First-principles data

1. cubic FeCrTe [#216]: PBEsol magnetic moment per atom 0.7 Bohr magnetons per atom
2. monoclinic RuOF₃ [#5]: r2SCAN magnetic moment per atom 0.0 Bohr magnetons per atom
3. monoclinic MnZrV₂O₈ [#3]: r²SCAN+U calculated energy gap 0.7 eV
4. monoclinic Cs₂Fe₂WO₇ [#5]: PBE magnetic moment per atom 0.0 Bohr magnetons per atom
5. monoclinic FrFeSn₂O₆ [#8]: r²SCAN+U atomic volume 19 Å³/atom
6. rhombohedral Ba₂MnSbO₆ [#166], double counting: following, kelvin: 600: PBEsol+DMFT at 600 K, paramagnetic largest long-lived local moment of the paramagnet along a single axis from dynamical mean-field theory 4.8 μB, largest DMFT instantaneous on-site magnetic moment (z component) 4.80 μB
7. orthorhombic Ca₂Ni₂GaSi₃ [#38]: r2SCAN K0 90 GPa
8. orthorhombic copper aluminum sulfide (CuAlS₂) [#65]: the RPA on formation and cohesion (on PBEsol's orbitals) random-phase-approximation (RPA) formation energy -0.94 eV per atom, RPA cohesive energy 3.89 eV per atom
9. monoclinic Ba₄Bi₄Te₄S₇ [#12]: r²SCAN+rVV10 atomic volume 32 Å³/atom
10. rhombohedral ZnMnSn₂O₆ [#146]: r²SCAN+U atomic volume 12 Å³/atom
11. K2SnBr6 [Pc]: PBEsol magnetic moment per atom 0.0 Bohr magnetons per atom
12. defect chalcopyrite CdAl₂Te₄ [#82]: an optimally tuned hybrid with spin-orbit coupling calculated energy gap 2.7 eV
13. hexagonal KCdP [#194]: r2SCAN K0 33 GPa
14. KMg(CO3)(HCO3) [P1]: r2SCAN atomic volume 12 Å³/atom
15. trigonal aluminium oxyfluoride (AlOF) [#156]: r²SCAN+D4 atomic volume 11 Å³/atom
16. orthorhombic Sr₂Mn₂SbAs₃ [#44]: r²SCAN+rVV10 largest atom-resolved magnetic moment 3.93 μB, magnetization 0.00 T, energy gain of the FM state over the most stable alternative spin configuration -450 meV per magnetic atom
17. BeAlAsTe [Pmn21]: r²SCAN+rVV10 magnetic moment per atom 0.0 Bohr magnetons per atom
18. tetragonal VMnNi₂Sb₂ [#115]: r²SCAN+rVV10 largest atom-resolved magnetic moment 3.94 μB, magnetization 0.70 T, magnitude of the spin polarization at the Fermi level 100 %, energy gain of the FM state over the most stable alternative spin configuration 83 meV per magnetic atom
19. monoclinic iron(II) phosphate (Fe₃(PO₄)₂) [#14]: HSE06 magnetic moment per atom 0.0 Bohr magnetons per atom
20. monoclinic V₂O₂(SO₄)₃ [#5]: r²SCAN+U+rVV10 calculated minimum direct band gap 1.48 eV
21. monoclinic Sb₂C₆AsF₉ [#6]: r²SCAN+rVV10 K0 50 GPa
22. rhombohedral Cs₃MoO₃ [#148], compare: mixture: LDA LDA equilibrium volume 23.77 Å³/atom, E_f (LDA) -1.788 eV per atom
23. Lu2MgTiO6 [P21/c], gap: HSE06, wavelength: 589, thickness: 500: r²SCAN with independent particles and HSE06's gap, where absorption reaches 1 per μm (remark: by direct transitions alone, 0.18 eV above the indirect gap) E(α = 1 μm⁻¹) 5.18 eV
24. tetragonal lithia (Li₂O) [#129]: r2SCAN magnetic moment per atom 0.0 Bohr magnetons per atom
25. trigonal KLi₃Bi [#164]: PBE magnetic moment per atom 0.0 Bohr magnetons per atom
26. Ta3Mn3C [P4mm]: r2SCAN atomic volume 14 Å³/atom
27. cubic Tl₃VSe₄ [#217]: PBE magnetic moment per atom 0.0 Bohr magnetons per atom
28. hexagonal KZnSb [#194]: r2SCAN calculated energy gap 1.0 eV
29. hexagonal Lu₂PbC [#194]: r2SCAN formation energy per atom -0.7 eV per atom
30. monoclinic CoFeO(AsO₄) [#15]: r²SCAN+U largest atom-resolved magnetic moment 3.96 μB, magnetization 0.00 T, energy gain of the FM state over the most stable alternative spin configuration -63 meV per magnetic atom
31. tistarite (titanium sesquioxide), spin-unpolarized: r²SCAN+U atomic volume 10 Å³/atom; vs experimental value: Ti2O3 (R-3c): volume = 10.53 Å³/atom (diffraction)
32. orthorhombic palladium chloride (PdCl₂) [#71]: HSE06+D3 atomic volume 23 Å³/atom; vs experimental value: PdCl2 (Pnnm): volume = 23.33 Å³/atom (diffraction)